Simulation summary

At the PBEsol+DMFT level, YScPtPd [F-43m, cubic] shows a largest screened d-shell local moment in the paramagnetic phase of 0.000 μ_B, a max. instantaneous d moment of 0.733 μ_B and a mass enhancement m*/m of 1.004. At the r2SCAN+D3(BJ) level, SnPtS2TeSe [C2/m] (+2.4% uniaxial strain along [010]) shows a lowest optical phonon frequency at Γ (imaginary shown as negative) of 68.90 cm-1. At the DFT (r2SCAN) level, BaCaAg4S4 [C2/m, monoclinic] shows a computed energy band gap of 1.1 eV. At the DFT (r2SCAN) level, beta-MgAgSb [P4/nmm, tetragonal] shows a volume per atom of 22 Å³ per atom. Experimentally, MgAgSb (I-4c2) has a volume of 22.27 Å³/atom (diffraction). According to hybrid DFT (HSE06), NiAs-type PtSn has a computed energy band gap of 0.0 eV. When PtSn (P63/mmc) is measured, the band gap is 0 eV (B8_1, a metal, no gap). At the HISS level, SrSn4Se5 [Immm, orthorhombic] (ε_[010] = -1%, uniaxial) shows a computed energy band gap of 0.5 eV. At the GFN1-xTB (tight binding) level, InGa2AlP4 [P-42m, tetragonal] shows a volume per atom of 23 Å³ per atom. At the DFT (PBEsol) level, Ca2AgCuS4 [C2/m, monoclinic] shows a bulk modulus B of 56 GPa. According to DFT (r2SCAN), Ga2Al2As3P [R3m, rhombohedral] has a formation enthalpy of -0.6 eV per atom. According to DFT (r2SCAN), PbSn3Se3S [Amm2, orthorhombic] has a computed energy band gap of 0.0 eV. At the WC level, Pb3Zn2SeSTe3 [Cm, monoclinic] shows a computed energy band gap of 0.6 eV. According to DFT (LDA), Zn4S3Te [R3m, rhombohedral] (remark: doubtful: the gap is so narrow that the bands may be crossed or inverted) has a computed direct band gap of 0.065 eV. At the GAM level, NaCdP [P63/mmc, hexagonal] shows a bulk modulus B of 29 GPa. According to DFT (PBEsol), Ta3NbW4 [Cmmm, orthorhombic] has an average DOS within approximately ±0.2 eV of the Fermi level of 0.732 states/eV per atom, a Hill shear modulus of 73.76 GPa, a Young's modulus (Voigt–Reuss–Hill average) of 202.2 GPa, a Hill-averaged Poisson ratio of 0.370, a longitudinal sound speed in the polycrystalline material of 4.556 km s⁻¹ and a transverse elastic wave velocity in the polycrystal of 2.067 km s⁻¹. At the revTPSS level, La4AgAl [P4/mmm, tetragonal] shows an average DOS within approximately ±0.4 eV of the Fermi level of 1.184 states/eV per atom. According to DFT (PBEsol), Li2MgI4 [Cmmm, orthorhombic] (in the Li2CdI4 lattice) has a static dielectric constant κ of 11.